Calculated properties

orthorhombic B2 Ti1 W1 (space group #38)
functional: r2SCAN
volume per atom: 10.2 Å³/atom

orthorhombic Ge1 S1 (space group #63)
functional: r2SCAN+D4
highest principal lattice thermal conductivity (LTC) at 300 K from an r2SCAN phonon BTE calculation: 14.70 W m-1 K-1
isotope effect P = κ_pure/κ_nat − 1 on the lattice thermal conductivity at 300 K in vdW-corrected r2SCAN: 4.2 %

Sc4TiN5 (space group I4/mmm)
functional: PBEsol with the coupling to phonons
γ: 5.04 mJ/(mol K²)

monoclinic Ca1 Te4 Y2(110) surface (space group #10)
functional: r2SCAN
γ_surf: 0.47 J m⁻²

orthorhombic Cu2 Ga3 Mg1 (space group #71)
functional: r2SCAN
shear modulus G: 36 GPa
Young's modulus E: 96 GPa

monoclinic Sc5 Se1 Te5 (space group #12)
functional: r2SCAN
magnetization M: 0.00 μB/atom

tetragonal Al8 Cu4 Tb1 (space group #139)
functional: r2SCAN
theoretical density: 5.37 g cm⁻³
formation energy ΔEcp relative to the most competing phases: -8 meV/atom
electronic DOS g(EF): 0.25 per eV per atom

Nb₂GaC MAX phase(0001) surface
functional: r2SCAN
γ_surf: 2.40 J m⁻²

hexagonal Mn6 Sn6 Y1(101̄1) surface (space group #191)
functional: r2SCAN
WF: 4.35 eV

monoclinic Cd3 S1 Te2 (space group #9), temperature: 300
functional: r2SCAN
lattice contribution to the c-axis thermal conductivity at 300 K from Boltzmann transport theory at the r2SCAN level: 3.76 W m-1 K-1

rhombohedral Cr3 Ga1 Mg2 S8 (space group #166)
functional: r2SCAN, from the elastic constants
longitudinal elastic wave velocity of the polycrystalline aggregate: 6.38 km/s
polycrystalline shear wave velocity vs: 3.31 km/s
θD from the elastic constants Cij: 409 K

tetragonal Ag2 Ge1 Mg1 S4 (space group #82)
functional: HSE06
calculated min. direct gap: 2.43 eV

tetragonal Ca1 La2 S4 (space group #122)
functional: r2SCAN+rVV10
volume per atom: 23.2 Å³/atom

orthorhombic Ag3 Sc1(021) surface (space group #59)
functional: r2SCAN
WF: 4.00 eV

B19 MoRh (space group Pmma)
functional: a learned potential
minimum MLIP antisite pair formation energy (cells relaxed with the MLIP, not with DFT): 0.90 eV
lowest alternative site-ordering energy with the crystal as zero, by MLIP on cells optimised with the MLIP and not DFT (smallest cells, or any cell when clearly below zero): 79 meV/atom

trigonal ordered MoSe₀.₅S₁.₅ (space group #156)
functional: G₀W₀@r2SCAN
onset of fast impact ionization (II) by conduction electrons in one-shot GW: 4.78 eV
calculated G₀W₀ bandgap Eg entering the impact ionisation rates: 1.11 eV
fast impact ionisation onset E_onset for holes (G₀W₀): 4.2 eV
G0W0 quasiparticle lifetime of electrons 15 eV above the conduction band minimum: 0.49 fs
experiment: MoSe0.5S1.5 (alloy, P63/mmc): optical gap 1.79 eV (1 layer, photoluminescence)

HfO2 (space group Pbcn), temperature: 300
functional: Boltzmann equation in r2SCAN
orientation-averaged phonon thermal conductivity at 300 K from r²SCAN Boltzmann transport calculations: 13.25 W m-1 K-1
r2SCAN BTE phonon thermal conductivity κph in the direction of poorest heat conduction at 300 K: 9.67 W m-1 K-1
lattice thermal conductivity anisotropy ratio κ_max/κ_min at 300 K (BTE, r2SCAN): 1.57
r2SCAN average phonon linewidth-to-frequency ratio at 300 K: 1.3 %
wave-like tunneling fraction of the lattice thermal conductivity at 300 K calculated with r2SCAN: 2.43 %
experiment: HfO2 (monoclinic, P21/c): thermal conductivity 1.14 W/(m K)

tetragonal Cr1 Na2 O4 Rb1 (space group #121)
functional: r2SCAN+U, with HSE06's ε∞
highest phonon frequency at Γ with the non-analytical term correction: 890 1/cm

cubic ordered Mg₀.₂₅Zn₀.₇₅O (space group #215), temperature: 300, mass of: Mg, mass: 176.0
functional: Boltzmann equation in the hybrid HSE06, with Mg's mass set to 176
proportion of lattice thermal conductivity due to interband phonon tunnelling at 300 K (Boltzmann transport, HSE06, modified mass for one element): 1.22 %
relative contribution of four-phonon processes to the scattering of heat-carrying modes at 300 K, from the HSE06 Boltzmann transport equation with the atomic mass of one element modified: 6.4 %
median mean free path for heat conduction at 300 K from the phonon Boltzmann equation with HSE06 and a modified mass for one element: 132.5 nm
a-axis phonon thermal conductivity κph at T = 300 K from HSE06 Boltzmann transport with one element's mass artificially changed: 32.31 W m-1 K-1
b-axis lattice thermal conductivity κ_lat at 300 K with mass substitution on one element (HSE06, phonon BTE): 32.31 W m-1 K-1
lattice thermal conductivity along the c axis at 300 K (BTE, HSE06) with the atomic mass of one element altered: 32.31 W m-1 K-1

orthorhombic Ge1 Li2 Mn1 O4 (space group #31)
functional: Boltzmann equation in the hybrid HSE06
remark: without scattering by spins
anisotropy factor κ_lat(max)/κ_lat(min) at T = 300 K from the BTE with the HSE06 hybrid functional: 2.16
LTC in the most thermally resistive direction at 300 K from the phonon Boltzmann equation at the HSE06 level: 7.38 W m-1 K-1
HSE06 lattice thermal conductivity κ_lat at 300 K, averaged over x, y and z: 11.3 W m-1 K-1

tetragonal Hf1 Mo1 P1 (space group #129)
functional: r2SCAN
E_f: -0.71 eV per atom

tetragonal ordered Mg₀.₅Hg₀.₂₅Cd₀.₂₅Se (space group #121)
functional: derived from AMSET without the carriers' screening of phonons (r2SCAN's bands fitted to HSE06's, with spin-orbit coupling), and from the phonons' Boltzmann equation (r2SCAN+rVV10)
peak p-type ZT at 600 K with the lattice thermal conductivity scaled from 300 K: 0.368

NaInCl4 (space group P2/c)
functional: r2SCAN+rVV10
magnetization M: 0.00 μB/atom

rhombohedral Ir1 O12 Sb6 (space group #148)
functional: Boltzmann equation in r2SCAN+rVV10
fraction of the phonon thermal conductivity carried by interband tunneling at 300 K (r2SCAN BTE): 10.00 %
mean relative phonon linewidth at 300 K (BTE, r2SCAN): 2.00 %

cubic Ru2 Sc1 Ti1(331) surface (space group #225)
functional: r2SCAN
γ_surf: 2.51 J m⁻²

Ce4MgN5 (space group I4/mmm)
functional: r2SCAN
bulk modulus K: 135 GPa

tetragonal Cu2 Mg1 Si1 Te4 (space group #121)
functional: r2SCAN+rVV10
E_f: -0.32 eV per atom

Ag2InGaTe4 (space group I-4)
functional: perturbation theory (r2SCAN)
electronic dielectric constant supplied to AMSET: 9.8

tetragonal O7 Sr3 Ta2 (space group #139)
functional: r2SCAN
width of the transparency window above the lowest plasmon: 0.32 eV
bandwidth of hyperbolic dispersion: 0.60 eV
chroma √(a*² + b*²): 79
lightness in CIE L*a*b* colour space: 61
a* value: 44
color coordinate b*: 66

orthorhombic Nb1 O4 Si1 (space group #59)
functional: G₀W₀@r2SCAN (with r2SCAN's spin-orbit coupling added)
calculated smallest direct gap from G0W0 with spin-orbit coupling: 2.97 eV
calculated difference between the direct and fundamental band gaps (G0W0+SOC): 0.49 eV

Ba2LuTaO6 (space group Fm-3m)
functional: r2SCAN0
calculated min. direct gap: 6.21 eV
theoretical density: 8.27 g cm⁻³
formation energy ΔEcp relative to the most competing phases: -103 meV/atom

TlScS2 (space group P63/mmc)
functional: r2SCAN+rVV10
volume per atom: 22.8 Å³/atom